compound & symmetry & system & functional & remark & result & observed \\
\hline
W4Ag2YLaO16 & No. 5 & - & r²SCAN & doubtful: it includes the strain energy of another functional's geometry & E_form -2.47 eV/atom & - \\
Tl2CdSnTe4 & I-42m & (100) surface, 13.0 Å film & SevenNet-0 (machine-learned potential) & - & surface formation energy 0.06 J/m2 & - \\
Li6Cl5Br & No. 10 & substitutional fluorine on the chlorine site (FCl) (site 2 of 3), 1 out of 10 & PW91 & doubtful: it includes the strain energy of another functional's geometry & ΔE_sub -1.54 eV & - \\
Sc5GaN6 & P-3m1 & neutral F interstitial, 48-atom cell & r²SCAN & - & maximum displacement of a host atom from its unrelaxed position 2.148 Å & - \\
orthorhombic germanium monosulfide & No. 62 & 2D slab, 3L & HSE06@PBE & - & calculated direct gap Eg,dir 2.164 eV & bulk GeS (Pnma): smallest direct gap 1.6 eV (single crystal, room-temperature absorption) \\
NbTaLi2O6 & No. 146 & neutral antisite lithium on the tantalum sublattice (LiTa), supercell of 40 atoms & RPBE & - & calculated largest energy gap near the Fermi level 2.526 eV; calculated occupied-unoccupied gap 0.000 eV & - \\
In2Ga2P3Sb & Pm & - & PBEsol & - & cell volume per atom 24.6 Å3/atom & - \\
iron (Fe) & - & (111) surface slab, roughly 10 angstroms thick & PBE & doubtful & WF 5.35 eV & - \\
chromium silicon telluride (CrSiTe3) & No. 148 & - & rVV10 & - & length of lattice vector a 6.896 Å; c-axis length 20.71 Å; mass density 5.407 g/cm^3; mean distance to the closest neighbouring atom 2.560 Å; average layer-to-layer distance 6.902 Å & a = 6.76, c = 20.67 Å (rhombohedral layered, hexagonal setting, X-ray diffraction), density 5.621 g/cm³ (hexagonal, calculated from X-ray cell) \\
fcc cobalt & - & - & r²SCAN & - & magnetization M 1.84 μ_B/atom & saturation moment per atom 1.7 μB (fcc, bulk phase value) \\
Ge7Si5 & No. 1 & neutral missing germanium atom (VGe) (site 2 of 7), supercell of 24 atoms & PBE & - & calculated occupied-unoccupied gap 0.000 eV & - \\
rock-salt ZnO & Fm-3m & (110) surface, 12.1 Å film & r²SCAN & - & calculated direct gap Eg,dir 0.545 eV & bulk ZnO (P63mc): band gap 3.3 eV (298 K) \\